DFT results

willemite-II silicon nitride (space group I-43d), ε_biax = -3% in the (110) plane by GGA-PBEsol => E_strain 32.02 meV/atom, mean in-plane stress σ_∥ (positive = tensile) -18.37 GPa
wurtzite cadmium telluride, starting from the wurtzite structure by GGA-PBE => Voigt–Reuss–Hill shear modulus 13.40 GPa, isotropic Young's modulus in the Voigt–Reuss–Hill (VRH) scheme 35.73 GPa, C11 54.65 GPa, C12 28.80 GPa, C13 22.66 GPa [experiment: CdTe (F-43m): shear modulus 14.2 GPa; CdTe (cubic, F-43m): Young's modulus 36.52 GPa]
2H-SiC (space group P63mc), -0.75% biaxial strain in the (0001) plane by r2SCAN meta-GGA => cell volume per atom 10.2 Å³/atom [experiment: unstrained SiC (P63mc): volume 10.34 Å³/atom (diffraction)]
W2CrO9 (space group Cmmm), on the lattice of W2MoO9 by GGA-PBE (remark: doubtful) => DOS within ~0.4 eV of E_F 0.267 states/eV per atom